Calculations on the (102) surface of MgBeTe2 (space group I-42d) with r²SCAN yield an IP of 5.8 eV. Calculations on Cs3AuPb4 (space group Pmmn) with HSEsol yield a calculated E_gap of 0.8 eV. With r²SCAN, we obtain for MnFe6Al3 (space group P21/m) an elastic shear modulus of 67 GPa and an elastic modulus (E) of 171 GPa. With G0W0 from r2SCAN, we obtain for C20H4B2F10 (space group P-1) an offset of the lowest direct bandgap above the fundamental bandgap in one-shot GW before excitonic corrections of 0.00 eV. With r²SCAN, we obtain for Fe3Pt4Al (space group P4/mmm) a density of 14.41 g/cc, a formation energy with respect to competing phases of 16 meV/atom, an E_coh per atom of 5.56 eV per atom and an electronic DOS g(E_F) of 0.45 per eV per atom. Calculations on LiHgAsO4 (space group I-4) with r²SCAN yield a magnetic moment of 0.0 Bohr magnetons per atom. With r2SCAN+U, we obtain for wolframite-type MnMoO4 a calculated minimum vertical gap between the valence and conduction bands of 1.92 eV. With HSE06, we obtain for cubic spinel ZnAl2S4 a calculated E_gap of 3.4 eV. Experiment gives it a band gap of 3.5 eV (single crystal, 300 K, optical absorption edge). With r²SCAN, we obtain for SrCaSn2O6 (space group P4/mmm) a magnetic moment of 0.0 Bohr magnetons per atom. With r²SCAN, we obtain for MgSb2(PO4)2(OH)2 (space group P1) a bulk modulus B_0 of 34 GPa. Calculations on YInTe2 (space group R-3m) with r2SCAN+rVV10 yield a bulk modulus B_0 of 33 GPa. Calculations on the (110) surface of TiP2S6 (space group Fdd2) with r2SCAN+rVV10 yield a surface energy σ of 0.2 J/m². With r2SCAN+rVV10, we obtain for the (001) surface of Hf15SiO32 (space group P-4m2) a surface energy σ of 1.8 J/m². With r²SCAN, we obtain for ThCu4Hg (space group F-43m) a density of 11.75 g/cc, a formation energy with respect to competing phases of 5 meV/atom and an E_coh per atom of 3.84 eV per atom. With evGW0, we obtain for H2S5 (space group C2/c) a calculated E_gap of 4.8 eV. With r2SCAN+U, we obtain for BaCoTeO6 (space group P312) an E_form of -1.7 eV per atom. Calculations on MgCd3Te4 (space group Amm2) with HSE06 yield a calculated minimum vertical gap between the valence and conduction bands of 1.91 eV. With PBEsol, we obtain for Pd5PbAs (space group P4/mmm) an E_form of -0.4 eV per atom. Calculations on B2 MnNi (space group Pm-3m) with r²SCAN yield an elastic shear modulus of 70 GPa and an elastic modulus (E) of 183 GPa. Calculations on Sm4AlS2 (space group Cmcm) with r2SCAN+rVV10 (remark: 4f levels left out) yield a calculated E_gap of 0.0 eV. Calculations on Ti3Mn (space group Immm) with r²SCAN yield a bulk modulus B_0 of 144 GPa. With r²SCAN, we obtain for Sr2FeN2 (space group C2/m) an elastic shear modulus of 31 GPa and an elastic modulus (E) of 80 GPa. Calculations on double perovskite Sr2CrTaO6 with r2SCAN+U yield a cell volume per atom of 12 Å3/atom. Calculations on KUO3 (space group Pm-3m) with r²SCAN yield a magnetic moment of 0.0 Bohr magnetons per atom. With r²SCAN, we obtain for La3Ni4Si4 (space group Immm) a bulk modulus B_0 of 109 GPa. With r²SCAN, we obtain for the (110) surface of Mn12Ge5 (space group I4/m) an electron work function of 4.1 eV. With r²SCAN, we obtain for TiFeSb (space group F-43m) a bulk modulus B_0 of 102 GPa. Calculations on the (102) surface of ZrNbCu (space group P4/nmm) with r²SCAN yield a surface energy σ of 2.0 J/m². Calculations on MgHgSeS (space group R3m) with r2SCAN+rVV10 yield an E_form of -0.9 eV per atom. Calculations on AgGaTe2 (space group I-42d) with r2SCAN+rVV10 yield an E_form of -0.3 eV per atom. Experiment gives it a formation enthalpy of -119.6 kJ/mol (298 K, EMF). With r²SCAN, we obtain for the (10-1) surface of Cu2Al6O5(BO3)4 (space group Cm) (remark: may be polar) a surface energy σ of 0.9 J/m². With r2SCAN+U, we obtain for TiV3O9 (space group Cc) a cell volume per atom of 15 Å3/atom.